(11-20)-oriented sodium bismuth disulfide surface (#166), 12.0 Å thick film / PBEsol / surface energy: 0.50 J m-2
Hf2Ga (#140), neutral Ga_i defect, cell size N_atoms = 24 / PBE / N(E) within ~0.4 eV of EF: 0.784 states/eV per atom
AlIn2GaP4 (#111) / PBE+D3 / calculated band gap: 1.22 eV; vs expt.: Al0.25Ga0.25In0.5P (alloy, F-43m): band gap = 2.25 eV (disordered alloy, at direct-indirect crossover composition)
(10-10)-oriented wurtzite indium(III) phosphide surface (#186), 14.6 Å thick film / PBE / calculated minimum direct band gap: 0.847 eV; vs expt.: InP (P63mc): band gap = 1.42 eV (nanostructure, 300 K, photoluminescence)